{"formula": "Mg3Zn4O7", "sg": "Cm", "case": "Cm order with 48% unlike pairs", "xc": "PBE0@PBE", "computed energy gap [eV]": 4.13}
{"formula": "cubic CsGeI3", "sg": "No. 221", "measured": "CsGeI3 (phase not stated): band gap 1.6 eV (298 K, direct, p-type, approximate)", "xc": "TPSS", "computed energy gap [eV]": 0.67}
{"formula": "monoclinic CrMoSi2", "sg": "No. 4", "case": "(100) biaxial strain, ε = +1.6%", "xc": "TPSS", "computed energy gap [eV]": 0.00}
{"formula": "LiNiP2O7", "sg": "C2", "case": "+0.8% biaxial strain in the (100) plane", "xc": "DFT (r2SCAN)", "remark": "doubtful: the gap is so narrow that the bands may be crossed or inverted", "computed energy gap [eV]": 0.06}
{"formula": "cubic Ca2KRbF6", "sg": "No. 225", "case": "+1% strain applied along the [001] axis", "xc": "r2SCAN+D4", "computed energy gap [eV]": 7.18}
{"formula": "triclinic HFeO2", "sg": "No. 2", "case": "pressurized to 2 GPa", "xc": "revTPSS", "remark": "doubtful: the cell isn't fully relaxed", "computed energy gap [eV]": 0.74}
{"formula": "ScGaAl2N4", "sg": "P-42m", "xc": "GW (G₀W₀@PBE)", "computed energy gap [eV]": 4.19}
{"formula": "cubic AlFeLa2O6", "sg": "No. 225", "case": "pressurized to 12 GPa", "xc": "LAK", "remark": "doubtful: the run may have ended in a false, metastable or unconverged electronic or spin state", "computed energy gap [eV]": 0.00}
{"formula": "rhombohedral CuW", "sg": "No. 166", "xc": "LDA (VWN)", "computed energy gap [eV]": 0.00}
{"formula": "ZrGeO4", "sg": "Cmmm", "case": "at 6 GPa", "xc": "HSE06@PBE", "computed energy gap [eV]": 3.36}
{"formula": "tetragonal ZnSiP2", "sg": "No. 123", "measured": "ZnSiP2 (chalcopyrite, I-42d): band gap 2.07 eV (pseudodirect)", "xc": "PBE+SOC", "computed energy gap [eV]": 0.00}
{"formula": "GeS", "case": "sheet", "xc": "HSE06@PBE", "computed energy gap [eV]": 1.80}
{"formula": "orthorhombic ordered Ge0.5Si0.5O2", "sg": "No. 65", "case": "under +4.5% shear between [010] and [100]", "xc": "GW (G₀W₀@LDA)", "computed energy gap [eV]": 5.06}
{"formula": "Ag2Se", "sg": "Fm-3m", "case": "+1.2% biaxial strain in the (001) plane", "measured": "unstrained Ag2Se (P212121): band gap 0.15 eV", "xc": "DFT (PBEsol)", "computed energy gap [eV]": 0.00}
{"formula": "1T-HfSe2", "sg": "P-3m1", "case": "+3% shear strain between [11-20] and [0001]", "measured": "unstrained HfSe2 (1T octahedral layered, P-3m1): band gap 1.13 eV", "xc": "hybrid DFT (HSE06)", "remark": "doubtful: the step to a band edge, which was taken from another method's bands, may not hold here", "computed energy gap [eV]": 0.97}
{"formula": "orthorhombic ZnHg2PbTe4", "sg": "No. 25", "case": "(001) biaxial strain, ε = -0.5%", "xc": "DFT (PBEsol)", "remark": "doubtful: the gap is so narrow that the bands may be crossed or inverted", "computed energy gap [eV]": 0.09}
{"formula": "hexagonal Al9Pt2Ca", "sg": "No. 191", "case": "(0001) biaxial strain, ε = +1%", "xc": "DFT (PBEsol)", "computed energy gap [eV]": 0.00}
{"formula": "orthorhombic Ca2Ag2SbAs", "sg": "No. 25", "xc": "hybrid DFT (HSE06)", "computed energy gap [eV]": 0.00}
{"formula": "WMoSe4", "sg": "P-6m2", "case": "-1% biaxial strain in the (0001) plane", "measured": "Mo0.5W0.5Se2 (monolayer, P63/mmc): optical gap 1.63 eV (monolayer, 12 K, photoluminescence)", "xc": "r2SCAN+D3(BJ)", "computed energy gap [eV]": 1.05}
{"formula": "Ga4P3F3", "sg": "C2", "xc": "HSE06@PBE", "computed energy gap [eV]": 1.44}
{"formula": "orthorhombic GeSi2", "sg": "No. 74", "xc": "DFT (PBE)", "computed energy gap [eV]": 0.47}
{"formula": "rhombohedral Sn3PO4F3", "sg": "No. 146", "case": "(0001) biaxial strain, ε = +1%", "measured": "Sn3PO4F3 (R3): optical gap 4.31 eV (at room temperature, by diffuse reflectance, on a powder)", "xc": "HSE06@PBE", "computed energy gap [eV]": 4.90}
{"formula": "tetragonal AlGa2P3", "sg": "No. 119", "case": "(001) biaxial strain, ε = +1.5%", "xc": "GW (G₀W₀@PBE)", "computed energy gap [eV]": 2.00}
{"formula": "hexagonal GaInSSe", "sg": "No. 187", "case": "(0001) biaxial strain, ε = +0.75%", "xc": "optB88-vdW", "computed energy gap [eV]": 0.41}